Calculated properties

r2SCAN run on tetragonal Hf12Re5Os4Ag5 in P4/m finished: formation energy per atom = -0.41 eV atom⁻¹
PBEsol run on trigonal Ge3Se5 in P-3m1 finished: bulk modulus B = 35 GPa
r2SCAN run on hexagonal KNbO2 in P6_3/mmc finished: atomic volume = 12.6 Å3/atom
r2SCAN+rVV10 run on tetragonal BaAg2SiS4 in I-42m, (001) facet (remark: may be polar) finished: γ_surf = 0.90 J/m2
a hybrid's calculation of manganese's light (HSE06 ΔSCF on r2SCAN+U's structure, scaled to measurement) run on monoclinic CaLaScHfO6 in P2_1 finished: luminescence energy of divalent manganese = 1.96 eV
a hybrid's calculation of manganese's light (HSE06 ΔSCF on r2SCAN+U's structure, scaled to measurement) run on Cd3Al2Ge3O12 garnet finished: luminescence energy of divalent manganese = 2.21 eV
r2SCAN+U run on orthorhombic Fe2TiO5 in Cmc2_1 finished: formation energy per atom = -2.28 eV atom⁻¹; vs measured: Fe2TiO5 (pseudobrookite, Cmcm): formation enthalpy -2.2717 eV/atom (298 K)
r2SCAN+U run on rhombohedral MnHfO3 in R-3 finished: crystal density = 7.66 g/cc, energy above the lowest-energy combination of other phases = 31 meV atom⁻¹
derived from HSE06, and from the study of self-trapping (r2SCAN+rVV10, with the carrier's self-interaction removed) run on tetragonal Li2Mg10N3F13 in I4/mmm finished: calculated band-gap energy reduced by the depth of the small hole polaron level = 1.77 eV
r2SCAN run on orthorhombic Ti3CuAu2 in Pmma finished: formation energy per atom = -0.34 eV atom⁻¹
a search for surface states (r2SCAN) run on rhombohedral LuYO3 in R-3, face: (0 1 2), atoms: as cut finished: calculated total in-gap energy width of surface states = 1.76 eV, calculated extent of occupied surface states into the band gap = 0.77 eV, calculated extension of empty surface states into the gap from the conduction band edge = 0.98 eV
r2SCAN run on orthorhombic InGaO3 in Pnma finished: magnetization M = 0.00 μB per atom
r2SCAN+rVV10 run on tetragonal Cs2ZnTe2 in P4_2/mcm finished: shear modulus = 6 GPa, Young's modulus of elasticity = 17 GPa
r2SCAN run on monoclinic EuZn7Ni8(CN)32 in C2 finished: atomic volume = 17.0 Å3/atom
r2SCAN run on aragonite-type PrBO3 finished: bulk modulus B = 120 GPa
r2SCAN+rVV10 run on monoclinic Li3In3SiTe4Se4 in Pc, (110) facet finished: γ_surf = 0.41 J/m2
r2SCAN run on trigonal Li3ScI6 in P31m finished: calculated minimum direct band gap = 2.68 eV
r2SCAN+U run on monoclinic La24V7BO48 in Pm (remark: the magnetic order is undecided) finished: magnetization M = 0.17 μB per atom
r2SCAN run on trigonal LiTi2N3 in P-3m1 finished: calculated band gap = 1.37 eV
r2SCAN run on monoclinic SiPN3 in Cc finished: shear modulus = 117 GPa, Young's modulus of elasticity = 277 GPa
a calculation of Ce³⁺'s light (r2SCAN+U ΔSCF and a learned potential's force constants) run on monoclinic LaLuSiO5 in P2_1/c finished: width of each of the two Ce³⁺ emission bands at 300 K = 347 meV
r2SCAN run on Na2SrGeSb2(PO4)6 in C2/c finished: atomic volume = 12.7 Å3/atom
HSE06 run on monoclinic Dy2MgGeO6 in P2_1/c finished: high-frequency dielectric constant ε∞ = 3.78, lowest zone-center optical phonon frequency = 90 1/cm, highest zone-centre vibrational frequency including the LO shift = 702 1/cm
HSE06 run on triclinic Pd2Sc23Ga7O48 in P1 finished: calculated E_gap with SO coupling = 1.99 eV, crystal density = 4.55 g/cc, energy above the lowest-energy combination of other phases = 37 meV atom⁻¹